Calculated properties

| Formula | Space group | Case | Method | Remark | Result | experiment |
|---|---|---|---|---|---|---|
| rhombohedral Ti3VCN3 | R3m | - | r²SCAN | - | DOS within ~0.2 eV of EF 0.414 states/eV per atom | - |
| rhombohedral Zr2Hf3Ir | R-3m | - | MS-PBEl | - | formation enthalpy -0.4 eV per atom | - |
| hexagonal YAlCO | P6_3mc | - | GGA-PBEsol | - | bulk modulus B0 162 GPa | - |
| alpha-SnS | Pnma | at 2 GPa | r²SCAN | - | min. optical phonon freq. at Γ (imag. as negative) 43.59 cm^-1; Tr(κL)/3 at 300 K 2.762 W m-1 K-1; κl,avg (300 K, no isotope scattering) 2.833 W m-1 K-1 | SnS (Pnma) at ambient pressure: thermal conductivity = 2.42 W/(m K) (single crystal, 300 K, light flash and DSC) |
| monoclinic SrOBr | C2/m | at a pressure of 3 GPa | DFT-LDA | - | theoretical band-gap energy 2.3 eV | - |
| löllingite (FeAs2) | - | at a pressure of 4 GPa | HSE | doubtful: the k-points may have missed a band edge, or a crossing of bands | theoretical band-gap energy 1.3 eV | FeAs2 (Pnnm) at ambient pressure: band gap = 0.22 eV (298 K) |
| monoclinic LiC2Se2 | C2/m | - | HSE | - | min. optical phonon freq. at Γ (imag. as negative) 28.44 cm^-1 | - |
| MnFe2ZnN | P4/mmm | +1% biaxial strain in the (110) plane | GGA-PBEsol | without LO-TO splitting | highest-frequency Γ mode without LO–TO splitting 576 cm^-1 | - |
| cubic MgInCl3 | Pm-3m | - | GGA-PBEsol | - | mean atomic volume 24 Å³ per atom | - |
| monoclinic MgHfSiO5 | Cc | at a pressure of 4 GPa | r²SCAN | without LO-TO splitting | highest-frequency Γ mode without LO–TO splitting 1018 cm^-1 | - |
| tetragonal Au2InZn3 | P-4m2 | - | optB88-vdW | - | mean atomic volume 20 Å³ per atom | - |
| MgSnO3 | P21/m | - | DSH | - | theoretical lowest direct bandgap 6.005 eV | - |